Calculated properties

Formula	Space group	System	Theory	Remark	Result	experimental value
CsKAg₄Te₂Se	C2/m	temperature: 300, doping: 20	scattering in proportion to the density of states in r²SCAN with spin-orbit coupling	-	Seebeck coefficient α with DOS-proportional scattering at an n-type carrier density of 10²⁰ cm⁻³ and 300 K -12 μV K⁻¹; Seebeck coefficient α at room temperature for 10²⁰ cm⁻³ hole doping with relaxation time τ ∝ 1/DOS 42 μV K⁻¹	-
Nb2SiO5	C2/m	-	r²SCAN+rVV10	-	ρ_calc 5.47 g/cm³; formation energy with respect to competing phases 29 meV/atom; cohesion energy 6.82 eV per atom	-
TlCaCd4O(OH)6F5	Pm	-	r²SCAN+rVV10	-	magnetic moment per atom 0.00 μ_B/atom	-
BiRuTaO₇	P2₁/c	-	r²SCAN+rVV10	-	cell volume per atom 12.6 A^3/atom	-
RaAc2O4	Cmcm	-	HSE06	-	magnetic moment per atom 0.00 μ_B/atom	-
Zr₃V₂CrAs₃(112) surface	I4/mmm	-	GGA-PBEsol	-	vacuum work function 3.72 eV	-
LiTaMnH₆	F4̄3m	-	r²SCAN	-	magnetic moment per atom 0.11 μ_B/atom	-
Li₄O(O₂)	Pnma	-	r²SCAN	-	computed band-gap energy 3.15 eV	-
Ca₂MnAl₃(112̄4) surface	P6₃/mmc	-	r²SCAN	-	surface energy σ 1.05 J/m²	-
Ba₂MoS₄	Pnma	-	r²SCAN	-	ΔE_f -1.64 eV per atom	-
Co₄NiRh	P6̄	-	r²SCAN	-	ρ_calc 9.75 g/cm³; formation energy with respect to competing phases 20 meV/atom; cohesion energy 4.84 eV per atom; D(E_F) 0.77 per eV per atom	-
Li₄CaSeI₄	P3m1	-	r²SCAN	-	elastic shear modulus 6 GPa; modulus of elasticity 15 GPa	-
La₃V₄Fe₃	P6₃/mmc	-	r²SCAN	-	largest atomic magnetic moment 2.67 Bohr magnetons; saturation magnetization 0.14 T; abs((N_↑ − N_↓)/(N_↑ + N_↓)) at E_F 8 %	-
Y₂Mo₂O₇	I4₁/a	-	r²SCAN+U	-	largest atomic magnetic moment 1.15 Bohr magnetons; saturation magnetization 0.34 T; magnetic energy difference ΔE = E_other − E_FM (lowest-energy other order) 10 meV per magnetic atom	-
NdTh₂Sb₃Te(110) surface	Cc	-	r²SCAN+rVV10	-	surface energy σ 1.04 J/m²	-
Zr₂Ti₂VMn₅Ni₂	Cm	-	r²SCAN	-	magnetic moment per atom 0.77 μ_B/atom	-
SmBe₂ScS₅	P4̄m2	-	r²SCAN+rVV10	-	ΔE_f -1.54 eV per atom	-
γ-sodium aluminum dioxide	-	-	r²SCAN+rVV10	-	ρ_calc 2.77 g/cm³; formation energy with respect to competing phases 6 meV/atom; cohesion energy 5.48 eV per atom	NaAlO2 (β, Pna21): density = 2.693 g/cm³
CaCuN(101) surface	P4₂/mmc	-	r²SCAN	-	surface energy σ 1.26 J/m²	-
Hf₂Ti₂Mn₆BeSi	P3̄m1	-	r²SCAN	-	ρ_calc 7.77 g/cm³; cohesion energy 4.41 eV per atom; D(E_F) 0.792 per eV per atom	-
3R-moly disulfide	-	-	r²SCAN+D4	-	cell volume per atom 18.1 A^3/atom	volume = 17.68 Å³/atom (diffraction)
VCrGe2	Pnma	-	r²SCAN	-	magnetic moment per atom 0.00 μ_B/atom	-
GaHfN	Pma2	spin-unpolarized	r²SCAN	-	cell volume per atom 14.5 A^3/atom	-
Ni₃IrO₅	P1̄	-	r²SCAN+U	-	ρ_calc 8.08 g/cm³; formation energy with respect to competing phases 154 meV/atom	-
Li₄Fe₄CoAs₅	P4/n	double counting: fixed, kelvin: 600	PBEsol+DMFT at 600 K with a fixed double counting	-	spectral weight on magnetic ions normalised to the total at the poorer edge of the DMFT energy gap, assigned 0 if there is no gap or a broad band sets it 0.00 %	-
Be₄NiO₅	Pmn2₁	-	r²SCAN+U	-	elastic shear modulus 129.1 GPa; modulus of elasticity 322 GPa	-
Sc2TiSi	I-4	-	r²SCAN	-	ΔE_f -0.45 eV per atom	-
Zn₃(PO₄)₂ (trizinc diphosphate)	P1̄	-	HSE06	-	computed smallest direct band-gap energy E_g,dir 5.45 eV	-
Ba3Mn2Cu4As2Te4	I4/mmm	(001) surface	r²SCAN+rVV10	may be polar	surface energy σ 1.41 J/m²	-
Ti₂W₁₀Re₃Mn	R3̄m	-	r²SCAN	-	cell volume per atom 15.4 A^3/atom	-
Li₂O (dilithium oxide)	P6̄2m	(101̄2) surface	r²SCAN	-	surface energy σ 0.87 J/m²	-
Ni₂Pt₃(0001) surface	P3̄m1	-	r²SCAN	-	surface energy σ 1.07 J/m²	-